A neutral O vacancy (V_O) (site 5 of 5) in PbGe4O9 (lead tetragermanate) in C2, #5 (28-site supercell) was studied in MGGAC, where its theoretical widest band gap in the vicinity of the Fermi level equals 3.372 eV and its theoretical energy gap between occupied and unoccupied states equals 3.372 eV.

Within r²SCAN+D4, a neutral Ag-on-Al antisite defect (Ag_Al) (site 1 of 2) in LiAgAl2Se4 (lithium silver aluminum selenide) in I-4, #82 (32-site supercell) (remark: doubtful: the moment doesn't fit the electron count, so bands are partly filled on this k-mesh) is found to have a theoretical widest band gap in the vicinity of the Fermi level of 2.307 eV and a theoretical energy gap between occupied and unoccupied states of 0.000 eV.

Within HSE06+D3(BJ), substitutional Bi on the Te site (Bi_Te) (site 2 of 3) in Mo4S2Se3Te3 in P1, #1 (1 out of 6) is found to have a theoretical widest band gap in the vicinity of the Fermi level of 0.450 eV and a theoretical energy gap between occupied and unoccupied states of 0.000 eV.

InGa7P8 in Amm2 was studied in LDA, where its theoretical widest band gap in the vicinity of the Fermi level equals 1.233 eV and its theoretical energy gap between occupied and unoccupied states equals 1.233 eV.

Within HSE06, MnCr2S4 (manganese thiochromite) in P-1, #2 is found to have a theoretical widest band gap in the vicinity of the Fermi level of 1.627 eV, a theoretical energy gap between occupied and unoccupied states of 1.627 eV and a maximum local spin moment of 4.303 μ_B. Experimentally, MnCr2S4 (Fd-3m) has an ordered moment of 4.7 μB (for Mn, at 4.2 K, by neutron diffraction).

Ge substituting for Si (site 5 of 5) in 15R-SiC in R3m (1 in 35) was studied in revPBE0 (remark: doubtful: the cell isn't fully relaxed), where its theoretical widest band gap in the vicinity of the Fermi level equals 3.622 eV and its theoretical energy gap between occupied and unoccupied states equals 3.622 eV. As measured, undoped SiC (15R, R3m) has a band gap of 3.0 eV (indirect).

Within PBEsol, NaNdTiO4 in P4/nmm is found to have a theoretical widest band gap in the vicinity of the Fermi level of 1.672 eV and a theoretical energy gap between occupied and unoccupied states of 0.248 eV.

Substitutional Cd on the La site (Cd_La) in Ba2LaTaO6 (barium lanthanum tantalum oxide) in R-3, #148 (1 out of 4) was studied in mBEEF, where its theoretical widest band gap in the vicinity of the Fermi level equals 4.076 eV and its theoretical energy gap between occupied and unoccupied states equals 0.000 eV.

Within DD-RSH-CAM, substitutional Hg on the Cd site (Hg_Cd) in cubic perovskite cesium cadmium fluoride (1 out of 7) is found to have a theoretical widest band gap in the vicinity of the Fermi level of 7.781 eV and a theoretical energy gap between occupied and unoccupied states of 7.781 eV.

Within optB86b-vdW, a neutral Ge vacancy (5-fold site) in ZrTiGe2O8 in Cm (36-atom cell) is found to have a theoretical widest band gap in the vicinity of the Fermi level of 1.994 eV and a theoretical energy gap between occupied and unoccupied states of 0.000 eV.

Within HSE06, substitutional Na on the Ag site (Na_Ag) in CaAg2C2O6 in R-3, #148 (1 out of 8) is found to have a theoretical widest band gap in the vicinity of the Fermi level of 3.467 eV and a theoretical energy gap between occupied and unoccupied states of 3.467 eV.

Within SCAN, Al3PAsSb in C222, #21 is found to have a theoretical widest band gap in the vicinity of the Fermi level of 1.205 eV and a theoretical energy gap between occupied and unoccupied states of 1.205 eV.

Within PBEsol, substitutional Hf on the Ti site (Hf_Ti) (site 1 of 3) in Ti5Pt5Ge2Si3 in Imm2, #44 (1 out of 10) is found to have a theoretical widest band gap in the vicinity of the Fermi level of 0.932 eV and a theoretical energy gap between occupied and unoccupied states of 0.932 eV.

Within GW (G₀W₀@r²SCAN), scheelite-type barium molybdate in I41/a, #88 is found to have a theoretical widest band gap in the vicinity of the Fermi level of 6.410 eV and a theoretical energy gap between occupied and unoccupied states of 6.410 eV. Measurements on BaMoO4 (I41/a) find an optical gap of 4.5 eV (scheelite, powder, ball-milled 5 h at 500 rpm, crystallite size 24 nm, UV-Vis absorption).

Substitutional Ga on the Sn site (Ga_Sn) in Cu2ZnSnS4 (copper zinc tin sulfide) in Pmn21, #31 (1 out of 4) was studied in HSE06 (remark: doubtful), where its theoretical widest band gap in the vicinity of the Fermi level equals 1.325 eV.

Within HSE06, a neutral Hg interstitial (Hg_i) in MgCd2Hg2Te5 (magnesium cadmium mercury telluride) in Cm, #8 (30-site supercell) is found to have a theoretical widest band gap in the vicinity of the Fermi level of 1.010 eV and a theoretical energy gap between occupied and unoccupied states of 1.010 eV.

Within r²SCAN+rVV10, substitutional Hg on the In site (Hg_In) (site 2 of 3) in In3Ga4AlN8 (indium gallium aluminum nitride) in R3m, #160 (1 out of 9) (remark: doubtful) is found to have a theoretical widest band gap in the vicinity of the Fermi level of 0.458 eV.

tetradymite-type Sb2SeTe2 in R-3m was studied in HSE06+D3(BJ), where its theoretical widest band gap in the vicinity of the Fermi level equals 0.290 eV and its theoretical energy gap between occupied and unoccupied states equals 0.290 eV. In experiments on Sb2SeTe2 (R-3m), the band gap is 0.34 eV (296 K, optical transmission).

Within PBEsol, substitutional Ag on the Cd site (Ag_Cd) (next to 1 S and 3 Se) in Cd5HgS2Se4 in P3, #143 (1 out of 15) is found to have a theoretical widest band gap in the vicinity of the Fermi level of 0.238 eV and a theoretical energy gap between occupied and unoccupied states of 0.000 eV.

Li3SbS4 (lithium thioantimonate) in I-42m, #121 was studied in r²SCAN+rVV10, where its theoretical widest band gap in the vicinity of the Fermi level equals 2.610 eV and its theoretical energy gap between occupied and unoccupied states equals 2.610 eV.

Substitutional P on the S site (P_S) in In2SeS in P2/m, #10 (1 out of 8) was studied in rVV10, where its theoretical widest band gap in the vicinity of the Fermi level equals 0.275 eV and its theoretical energy gap between occupied and unoccupied states equals 0.000 eV.

Substitutional P on the Se site (P_Se) in K2SnSeTe in P-1, #2 (1 out of 6) was studied in HSE06, where its theoretical widest band gap in the vicinity of the Fermi level equals 1.131 eV and its theoretical energy gap between occupied and unoccupied states equals 0.000 eV.

A neutral O vacancy (V_O) (next to 1 Co and 2 Mn) in a sheet of Mn2CoO6 (manganese cobalt oxide) (27-site supercell) was studied in HISS (remark: not the ground state; doubtful: the cell's symmetry or starting geometry may have kept it from a lower structure), where its theoretical widest band gap in the vicinity of the Fermi level equals 2.758 eV and its theoretical energy gap between occupied and unoccupied states equals 2.758 eV.

Fr11RbH4Cl8 in P3m1, #156 was studied in HSE06, where its theoretical widest band gap in the vicinity of the Fermi level equals 3.608 eV and its theoretical energy gap between occupied and unoccupied states equals 3.608 eV.

Substitutional I on the Se site (I_Se) (site 3 of 3) in W2Se3Te in P-6m2, #187 (1 out of 18) was studied in HSE06+D3(BJ), where its theoretical widest band gap in the vicinity of the Fermi level equals 0.648 eV and its theoretical energy gap between occupied and unoccupied states equals 0.000 eV.

Within r2SCAN, a neutral O vacancy (V_O) in Ba2LaFeO6 (barium lanthanum iron oxide) in Fm-3m, #225 (30-site supercell) (remark: not the ground state) is found to have a theoretical widest band gap in the vicinity of the Fermi level of 1.103 eV and a theoretical energy gap between occupied and unoccupied states of 0.000 eV.

Within HSE06, substitutional Sr on the K site (Sr_K) in KAs2 (potassium arsenide) in C2/m, #12 (1 out of 12) is found to have a theoretical widest band gap in the vicinity of the Fermi level of 0.554 eV and a theoretical energy gap between occupied and unoccupied states of 0.000 eV.

Ba2YAuO6 (barium yttrium gold oxide) in Fm-3m, #225 was studied in HISS, where its theoretical widest band gap in the vicinity of the Fermi level equals 4.248 eV and its theoretical energy gap between occupied and unoccupied states equals 4.248 eV.

Substitutional B on the Se site (B_Se) (site 1 of 2) in GaSe (gallium(II) selenide) in P-6m2, #187 (1 out of 16) was studied in r²SCAN+rVV10, where its theoretical widest band gap in the vicinity of the Fermi level equals 0.806 eV and its theoretical energy gap between occupied and unoccupied states equals 0.000 eV. In the lab, undoped GaSe (layered bulk, P-6m2) shows a band gap of 2.1 eV (photoluminescence).

Within HSE12, BaSi2 (barium disilicide) in P4332, #212 is found to have a theoretical widest band gap in the vicinity of the Fermi level of 0.517 eV and a theoretical energy gap between occupied and unoccupied states of 0.517 eV. Experimentally, BaSi2 (orthorhombic) has a band gap of 1.3 eV (polycrystal, resistivity vs temperature).

Within r2SCAN, a sheet of InGaTe2 is found to have a theoretical widest band gap in the vicinity of the Fermi level of 1.692 eV and a theoretical energy gap between occupied and unoccupied states of 1.692 eV.

Ge substituting for Bi (site 3 of 4) in ScBi4SbTe9 in Cm (1 in 12) was studied in HSE06+D3(BJ), where its theoretical widest band gap in the vicinity of the Fermi level equals 0.929 eV and its theoretical energy gap between occupied and unoccupied states equals 0.000 eV.